compound; space group; system; theory; calculated VBM–CBM gap [eV]; experiment
C₆H₈N₂O₂; P2₁/c; at 8 GPa; HSE06+D3(BJ); 2.86; -
TiZr₃S₄Se₄; P3m1; -1% uniaxial strain along [1-100]; HSE06+D3; 0.81; -
CaAg₆Sn₂; P4/mmm; -; r²SCAN-L; 0.00; -
KTaN₂; Fd3̄m; -; TASK; 2.96; KTaN2 (Pbca): band gap = 2.5 eV (powder, diffuse reflectance)
GeSiO4; C2221; +1% biaxial strain in the (010) plane; HSE06@PBE; 6.32; -
Y₄Au₃Zn; P4/mmm; -3% biaxial strain in the (001) plane; HSE; 0.00; -
Nb₃GaN; Cmcm; -1.6% biaxial strain in the (001) plane; optB88-vdW; 0.00; -
Au₃Mg₄; I4/mmm; +3.6% biaxial strain in the (110) plane; PBEsol+SOC; 0.00; -
FeCuGe; Cmcm; on the lattice of FeCuSi; HSE; 0.00; -
double perovskite Ba₂CdWO₆; Fm3̄m; -; GGA-PBEsol; 3.04; -
TiCo₂CuAl₂; Amm2; -; PBEsol+DMFT; 0.00; -
WSe₂; R3̄m; -; GFN1-xTB (tight binding); 0.00; WSe2 (2H): band gap = 1.2 eV (bulk)
Sn₂As₂Se₅; P3̄m1; P-3m1 order with 29% unlike pairs; HSE; 0.33; -
Ba₃AsClBr₂; P4/mmm; -; TM; 0.90; -
Ge₂H₆Cl₅SeTa; Cmc2₁; -; vdW-DF-cx; 2.47; -
LiSbO₂; P2₁/m; -; HSE06+D3; 4.13; -
YOBr; P4/nmm; on the lattice of SbOBr; optB88-vdW; 4.22; -
PtTaS₂Se₂; C2/m; -; HSE06+D3(BJ); 0.00; -
Pb₄Sn₂Te₃Se₃; C2/m; -; r²SCAN; 0.36; -
LiCoC4O4; P-43m; at 6 GPa; HSE; 5.59; -
CuNCO; Cm; -; GGA-PBEsol; 2.22; -
TiSe₂; R3m; -; DFT-LDA; 0.00; TiSe2 (1T, normal (undistorted) phase, P-3m1): band gap = 0.08 eV (single crystal, ARPES)
Pb₂Se₃; C2/c; on the lattice of Pb2Te3; HSE; 1.20; -
Sc₅P₄Sb; R3̄m; on the lattice of Y5P4Sb; HSE; 0.00; -
Fe2CoGe; F-43m; +1% biaxial strain in the (110) plane; GGA-PBEsol; 0.00; -
MnPd₄Pt; C2/m; +2% biaxial strain in the (001) plane; PBEsol+DMFT; 0.00; -
C₁₈H₁₀Cl₂Bi₂; P2₁/c; -; DD-r²SCANH; 4.45; -
CaCoNiGe2; I-4m2; -; HSE; 0.00; -
SnPtS₂Te₂; P2/m; on the lattice of TiPtS2Te2; rSCAN; 0.00; -
Y6O6TeS2; P-31m; on the lattice of Sm6O6TeS2; HSE; 2.92; -
PbB₂HfO₆; R3̄; -; HSE; 5.66; -
LaCdGa2Al4; P4/mmm; -; vdW-DF-C09; 0.00; -